Computed values

AlGaPBr, atomically thin sheet | HSEsol | calculated bandgap energy 0.95 eV
MgZn₂O₃ (010) surface (space group Imm2, orthorhombic), 14.7-Å-thick slab | hybrid DFT (HSE06) | calculated bandgap energy 3.19 eV [experiment: MgZn2O3 (alloy, P63mc): band gap 3.99 eV (film, optical transmission)]
ZnSiN₂ (zinc silicon nitride) (space group P3m1, trigonal), (112̄0) surface, 9.2-Å-thick slab | PBE0@PBE | calculated bandgap energy 3.18 eV
TiGa₃ (space group Pm3̄m, cubic) | DFT-PBEsol | calculated bandgap energy 0.00 eV [experiment: TiGa3 (tetragonal, I4/mmm): band gap 0 eV (a metal, no gap)]
HfTiCN (space group P3m1, trigonal) | rVV10 | calculated bandgap energy 0.00 eV
Cd₆S₃TeSe₂ (space group P31m, trigonal) | DFT (r2SCAN) | calculated bandgap energy 0.95 eV
2H-WS2 (space group P63/mmc) | HSE06@PBE | calculated bandgap energy 1.47 eV [experiment: band gap 1.4 eV (2H, bulk, indirect)]
ordered Hg₀.₈Zn₀.₂S (112̄0) surface (space group R3m, rhombohedral), 8.3-Å-thick slab | HSE06+D4 | calculated bandgap energy 1.73 eV
GaScO₃ (space group R32, rhombohedral) | HSEsol | calculated bandgap energy 5.60 eV
MgCu2SiSe4 (space group Pmn21) | hybrid DFT (HSE06) | calculated bandgap energy 2.13 eV
zinc-blende SiGe (space group F-43m), (110) surface, 5.9 Å film, hydrogen-capped | HSE06@PBE | calculated bandgap energy 2.16 eV [experiment: Si0.5Ge0.5 (alloy, amorphous): optical gap 1.45 eV (film, hydrogenated a-Si,Ge:H, about 50 at.% Ge, glow discharge, Tauc plot)]
AgCuCl2 (space group P3m1) | HSEsol | calculated bandgap energy 1.94 eV
InSbSeTe2 (space group R3m), sheet, 2 layers | HSE03 | calculated bandgap energy 0.35 eV
L10 AgAu | SCAN | calculated bandgap energy 0.00 eV
Ga2NP (space group Pmn21), (100) surface, 7.0 Å film | DFT-PBEsol | calculated bandgap energy 1.90 eV
4H-silicon carbide (101̄0) surface, 5.3 Å slab, dangling bonds saturated with H | hybrid DFT (HSE06) | calculated bandgap energy 4.23 eV [experiment: bulk SiC (4H, P63mc): band gap 3.26 eV (indirect)]
ordered In₀.₅Ga₀.₅AlO₃ (101̄0) surface (space group P3̄m1, trigonal), 11.0-Å-thick slab | PBE+D3(BJ) | calculated bandgap energy 1.67 eV
BaMoS₄ (001) surface (space group I4₁/a, tetragonal), 8.1-Å-thick slab | DFT (r2SCAN) | calculated bandgap energy 1.63 eV
LiInBr₂I₂ (space group P2/m, monoclinic), atomically thin sheet, 2 monolayers | HSE06@PBE (remark: doubtful: the step to a band edge, which was taken from another method's bands, may not hold here) | calculated bandgap energy 2.31 eV
LaBa₂TaO₆ (010) surface (space group C2/m, monoclinic), 12.1-Å-thick slab | PW91 | calculated bandgap energy 2.76 eV
ordered Ga₀.₇₅Al₀.₂₅As (010) surface (space group Cm, monoclinic), 4.1-Å-thick slab | SCAN | calculated bandgap energy 2.08 eV [experiment: Ga0.75Al0.25As (alloy, F-43m): band gap 1.81 eV (film, 300 K, direct, reflectivity)]
GeHfO₄ (100) surface (space group Cmmm, orthorhombic), 9.8-Å-thick slab | HSE06@PBE | calculated bandgap energy 2.26 eV
Y₂O₃ (yttrium oxide) (space group R3̄c, rhombohedral) | HSE06@PBE | calculated bandgap energy 6.16 eV [experiment: Y2O3 (Ia-3): band gap 5.6 eV (approximate value)]
D03 Fe3Co (space group Fm-3m), (110) surface, 6.0 Å film | r2SCAN+rVV10 | calculated bandgap energy 0.00 eV